First-principles data

We ran PBE on copper bismuthate (Bi2CuO4) in I4/mmm (remark: doubtful) and found that its density of states within about 0.2 eV of the Fermi level is 0.197 states/eV per atom.

We ran r²SCAN+D3(BJ)-ATM on Al2GaInN4 in I-4 and found that its calculated band gap is 2.59 eV.

We ran PBE+D3(BJ) on ordered In0.25Al0.75Sb in Pmm2 (-1.5% biaxial strain in the (100) plane) and found that its volume is 30.1 Å³ per atom.

When pyrite-type silicon dioxide in Pa-3 is calculated with r²SCAN, the volume is 7.3 Å³ per atom. In experiments on SiO2 (P3221), the volume is 12.55 Å³/atom (diffraction).

When La2Cl3I3 in Amm2 is calculated with PBE+D3(BJ), the calculated band gap is 1.88 eV.

We ran SevenNet-l3i5 (machine-learned potential) on tetragonal dimanganese antimonide (-0.8% biaxial strain in the (001) plane) and found that its energy relative to the unstrained cell is 1.251 meV/atom and its mean in-plane stress, positive in tension is -1.511 GPa.

When gadolinium orthogallate (GdGaO3) in Pnma is calculated with PBE+U, the largest spin moment on one atom is 6.840 μB.

We ran rev-vdW-DF2 on SSeI4 in Cmmm (at 1 GPa) (remark: without LO-TO splitting) and found that its highest zone-center phonon frequency is 269 cm⁻¹.

When CsCl-type RuSi in Pm-3m (+2.4% shear strain between [001] and [110]) is calculated with PET-OMat-S (machine-learned potential), the energy relative to the unstrained cell is 1.984 meV/atom and the shear stress is 2.101 GPa.

We ran SevenNet-0 (machine-learned potential) on Hg3MgS2Se2 in Amm2 and found that its formation energy is -0.43 eV per atom.

We ran HSE06 on alpha-PbO2-type SnO2 in Pbcn and found that its calculated band gap is 3.05 eV. In experiments on SnO2 (Pbcn), the band gap is 3.74 eV (film, optical transmission).

When a sheet of BiSb5Se9 (+2.4% uniaxial strain in its plane, at right angles to a shortest lattice vector, other dimensions held) is calculated with LAK (remark: doubtful), the hole mass (harmonic mean over directions) is 0.600 m_e.

When Ca2Mg4AsBi3 in Cm (+1.2% uniaxial strain along [001]) is calculated with SCAN, the hole mass (harmonic mean over directions) is 0.123 m_e.

We ran PBEsol on LiAgCl2 in R-3m (+1% uniaxial strain along [0001], other dimensions held) and found that its lowest optical phonon at the zone centre (negative if imaginary) is 80.42 cm⁻¹.

We ran PBE on ordered Zr0.4Ti0.6N in R-3m (+2% uniaxial strain along [1-100]) and found that its volume is 10.7 Å³ per atom.

We ran PBE on Sn2ZnCa in P4/mmm (remark: doubtful) and found that its mean Fermi velocity is 6.648 10⁵ m/s.

We ran PBEsol on Nb2LiKO6 in R32 and found that its lattice constant a is 5.476 Å, its lattice constant c is 13.75 Å, its density is 4.574 g/cm³, its mean distance to the nearest neighbour is 2.068 Å, its shortest distance from K to its first shell of neighbours is 2.565 Å and its longest distance from K to its first shell of neighbours is 2.912 Å.

We ran PET-OMat-S (machine-learned potential) on Sn2ZnNi in P-3m1 and found that its shear modulus (Hill average) is 30.99 GPa, its Young's modulus (Hill average) is 81.64 GPa, its elastic constant C11 is 113.1 GPa, its elastic constant C12 is 57.96 GPa, its elastic constant C13 is 47.72 GPa and its elastic constant C33 is 137.9 GPa.

When AlInPSb in Pmm2 (+2.4% uniaxial strain along [001], other dimensions held) is calculated with PBEsol, the energy relative to the unstrained cell is 4.027 meV/atom and the uniaxial stress, positive in tension is 1.991 GPa.

We ran PBEsol on CrZn3As2Cl2 in Cmm2 and found that its volume is 19.6 Å³ per atom.

When HgSnSeTe in Pmm2 is calculated with r²SCAN, the density of states within about 0.2 eV of the Fermi level is 0.195 states/eV per atom and the mean Fermi velocity is 7.530 10⁵ m/s.

When Nb2TaHfN4 in P3m1 (P3m1 order with 20% unlike pairs) is calculated with r²SCAN, the volume is 10.9 Å³ per atom.

We ran PBE on Co3Ti3GeSi2 in P-6 (-1.2% uniaxial strain along [1-100]) and found that its density of states within about 0.2 eV of the Fermi level is 0.702 states/eV per atom.

When a 2D sheet of GaAl2In3Se6 is calculated with PBEsol (remark: doubtful), the electron affinity is 4.33 eV.

We ran B3PW91 on GeSi2 in P-3m1 and found that its calculated smallest direct gap is 2.330 eV.

We ran PET-OMat-S (machine-learned potential) on V2Ti2HfN5 in R-3m (-0.8% uniaxial strain along [0001]) and found that its energy relative to the unstrained cell is 0.614 meV/atom and its uniaxial stress, positive in tension is -2.521 GPa.

We ran PBEsol on fcc yttrium in Fm-3m and found that its lattice constant a is 4.972 Å, its density is 4.806 g/cm³ and its mean distance to the nearest neighbour is 3.515 Å. Experimentally, Y (P63/mmc) has a density of 4.469 g/cm³ (293 K).

We ran CHGNet 0.3.0 (machine-learned potential) on MnVSr2O6 in P4/mmm and found that its bulk modulus is 130 GPa.

When W2SiC in P4/mmm is calculated with PBE, the formation energy is 0.84 eV per atom.

When Al3Y2BN6 in Cm is calculated with r²SCAN, the mean electron effective mass is 0.48 electron masses.

When VNbO4 in I-4m2 is calculated with r²SCAN (remark: doubtful: it includes the strain energy of another functional's geometry), the formation energy is -2.68 eV per atom.

When Mg3CTe in Pm-3m is calculated with GW (G0W0 from PBE), the calculated smallest direct gap is 1.210 eV.